{"formula": "Heusler GaVCo2", "xc": "DFT-r2SCAN", "average volume per atom [Å3/atom]": 12, "measured": "volume = 12.08 Å³/atom (diffraction)"}
{"formula": "SnCu2PS4F", "sg": "P2_1", "xc": "r2SCAN+rVV10", "enthalpy of formation [eV/atom]": -0.7}
{"formula": "Fe3Ca2O7", "sg": "P2_1", "xc": "DFT-r2SCAN", "enthalpy of formation [eV/atom]": -2.1}
{"formula": "infinite-layer NiLaO2", "xc": "DFT-r2SCAN", "average volume per atom [Å3/atom]": 13}